Q: What does HSE06 give for Hg₃Te₂F₂ in I2₁3, no. 199?
A: The calculated band gap is 2.66 eV.

Task: estimate the HSE06 result for WYN₃ in Pnma, no. 62.
Answer: calculated band gap 3.09 eV

Q: What does HSE06 give for orthorhombic AlDyO₃ (remark: 4f levels left out)?
A: The calculated band gap is 7.46 eV.

Task: estimate the r2SCAN+rVV10 result for CdHg₄Te₅ in P3m1, no. 156.
Answer: calculated band gap 0.00 eV
When Hg0.8Cd0.2Te (alloy, F-43m) is measured, the band gap is 0.16 eV (298 K, optical absorption).

Q: What does r2SCAN+rVV10 give for GaSn3 in I-42d?
A: The calculated band gap is 0.00 eV.

Task: estimate the HSE06 result for Sr₇Si₂₁N₃₂ in Pm, no. 6.
Answer: calculated band gap 3.47 eV

Q: What does HSE06 give for In₇Te₈Cl₅ in P1, no. 1?
A: The calculated band gap is 1.03 eV.

Task: estimate the r2SCAN result for Pd₁₆Se₃ in C222, no. 21.
Answer: calculated band gap 0.00 eV

Task: estimate the HSE06 result for Ga₂Zn₂CaBaO₇ in Pc, no. 7.
Answer: calculated band gap 3.58 eV

Q: What does an optimally tuned hybrid with spin-orbit coupling give for SnMg₂SiN₄ in Pc, no. 7?
A: The calculated band gap is 4.17 eV.

Task: estimate the r2SCAN result for HfGa₅MnY₁₇O₃₆ in Cm, no. 8.
Answer: calculated band gap 2.71 eV

Q: What does HSE06 give for IrAsSe in P21?
A: The calculated band gap is 1.66 eV.

Task: estimate the HSE06 result for CdAg₂SiS₄ in I4̄, no. 82.
Answer: calculated band gap 2.38 eV
When CdAg2SiS4 (Pmn21) is measured, the band gap is 2.56 eV (powder, diffuse reflectance).

Task: estimate the HSE06 result for La₂SrTeO₇ in Cmcm, no. 63.
Answer: calculated band gap 3.02 eV

Q: What does HSE06 give for Ga8Ti7RuO28 in P1?
A: The calculated band gap is 2.87 eV.

Task: estimate the DD-r2SCANH with spin-orbit coupling result for Be₃CdHgSe₅ in P2₁, no. 4.
Answer: calculated band gap 2.91 eV